r2SCAN+D3(BJ) gives monoclinic Zn2Cd2SeS3 [C2, no. 5] a mean electronic relative permittivity of 5.746 and a long-wavelength refractive index (mean over directions) of 2.397.
r2SCAN predicts that Zr2PdAg3In2 [P-4m2] has a phonon-limited resistivity at 300 K of 25.9 μΩ cm.
EV93 predicts that tetragonal SnMgCuAgTe4 [I-4, no. 82] has a hole mass (harmonic mean over directions) of 0.204 m_e.
r2SCAN-L predicts that CuAl [P6/mmm] has a computed band gap of 0.00 eV. When CuAl (C2/m) is measured, the band gap is 0 eV (metallic, no gap).
r2SCAN gives monoclinic Zr5Ti [C2/m, no. 12] a density of states within about 0.2 eV of the Fermi level of 1.671 states/eV per atom.
HSE06 gives rhombohedral V2Se3 [R-3c, no. 167] (remark: not the ground state; doubtful) a lowest optical phonon at the zone centre (negative if imaginary) of 63.66 cm⁻¹.
MACE-MPA-0 (machine-learned potential) predicts that tetragonal SnNi2Rh [P4/mmm, no. 123] has an elastic constant C44 of 95.85 GPa, a Poisson's ratio (Hill average) of 0.310, a longitudinal speed of sound in a polycrystal of 5.230 km/s, a transverse speed of sound in a polycrystal of 2.745 km/s and an elastic Debye temperature of 380.9 K.
PBEsol gives monoclinic cadmium metastannate [P21/m, no. 11] ([010] axis strained uniaxially by -1.5%) (remark: without LO-TO splitting) a highest zone-center phonon frequency of 655 cm-1.
PBEsol gives orthorhombic Zr2HfCN2 [Immm, no. 71] a longitudinal speed of sound in a polycrystal of 7.322 km/s, a transverse speed of sound in a polycrystal of 4.365 km/s and an elastic Debye temperature of 628.7 K.
HSE06 gives orthorhombic MgSiN2 [Pna21] a computed smallest direct gap of 5.980 eV. Measurements on MgSiN2 (Pna21) find a smallest direct gap of 6.35 eV (film, optical transmittance).
PBEsol predicts that TaW2VP4 [P-6m2] has a formation energy of -0.75 eV/atom.
PBEsol predicts that tetragonal NiPtNb2 [I4/mmm, no. 139] has a density of states within about 0.2 eV of the Fermi level of 0.732 states/eV per atom, a mean Fermi velocity of 5.049 10⁵ m/s, a shear modulus (Hill average) of 87.89 GPa, a Young's modulus (Hill average) of 234.0 GPa, an elastic constant C11 of 277.3 GPa and an elastic constant C12 of 227.5 GPa.
MACE-MPA-0 (machine-learned potential) gives tetragonal ordered Sr0.5Ca0.5O [I41/amd, no. 141] ([110] axis strained uniaxially by -1.5%) an energy relative to the unstrained cell of 1.751 meV/atom and a uniaxial stress, positive in tension of -2.394 GPa.
PET-OMAD-S+D3(BJ) (machine-learned potential) gives SO2 [Aea2] (at 2 GPa) a lowest optical phonon at the zone centre (negative if imaginary) of 67.25 cm⁻¹.
PET-OMat-S (machine-learned potential) predicts that monoclinic Sn4S2SeTe [C2/m, no. 12] has a bulk modulus of 50 GPa.
PBEsol gives CdZnSnSe4 [I-4] (-1% biaxial strain in the (001) plane) a lowest optical phonon at the zone centre (negative if imaginary) of 56.92 cm⁻¹.